rev-vdW-DF2 predicts that Lu2Se2S (Immm) has a volume of 25.5 Å³ per atom.
r²SCAN predicts that Ni3Co2 (I4/mmm) has a volume of 10.6 Å³ per atom.
r²SCAN predicts that Sc3BC3 (P4/mmm) has a volume of 12.3 Å³ per atom.
r²SCAN predicts that Fe4LuGe2 (Pnnm) has a volume of 14.6 Å³ per atom.
r²SCAN predicts that NiPt2Si (Pnma) has a volume of 13.4 Å³ per atom.
r²SCAN gives Mg3Ir5B2 (P4/mbm) a volume of 13.2 Å³ per atom.
r²SCAN gives Al4InLiS8 (F-43m) a volume of 18.8 Å³ per atom.
r²SCAN gives AgMgGaTe3 (Cm) a volume of 31.8 Å³ per atom.
r²SCAN gives Hf32F (Pm-3m) (without spin polarization) a volume of 21.8 Å³ per atom.
r²SCAN predicts that AlPdTb (P-62m) has a volume of 19.8 Å³ per atom.
r²SCAN predicts that AlCu2Ni3 (P4mm) has a volume of 11.1 Å³ per atom.
r²SCAN predicts that TbLiCs2Cl6 (Fm-3m) has a volume of 29.0 Å³ per atom.
HSE06+D3 predicts that Hg3TeSe2 (Cc) has a volume of 29.8 Å³ per atom.
r²SCAN predicts that Nb5Te4 (I4/m) has a volume of 22.2 Å³ per atom. Experiment gives it a volume of 21.63 Å³/atom (diffraction).
r2SCAN+rVV10 gives In4SnS8 (R3m) a volume of 23.4 Å³ per atom.
r²SCAN predicts that Ti3C2Sb (P63/mmc) has a volume of 13.3 Å³ per atom.
r²SCAN gives ordered Ba0.5Sr0.5CoO3 (P-6m2) a volume of 12.4 Å³ per atom.
r²SCAN gives AlTi3C4 (Pm-3m) a volume of 10.0 Å³ per atom.
r²SCAN predicts that Rh4Ru (R-3m) has a volume of 13.7 Å³ per atom.
r2SCAN+U gives CrTb2SbO7 (Imma) a volume of 12.1 Å³ per atom.
r²SCAN gives BaPdSe2O6 (C2/c) a volume of 17.3 Å³ per atom.
r2SCAN+rVV10 gives ZrTlTe2 (P-3m1) a volume of 30.3 Å³ per atom.
r²SCAN gives Mn3Ta2Ge (P63/mmc) a volume of 13.9 Å³ per atom.
r²SCAN predicts that HfPd12Ge3 (P4/mmm) has a volume of 15.1 Å³ per atom.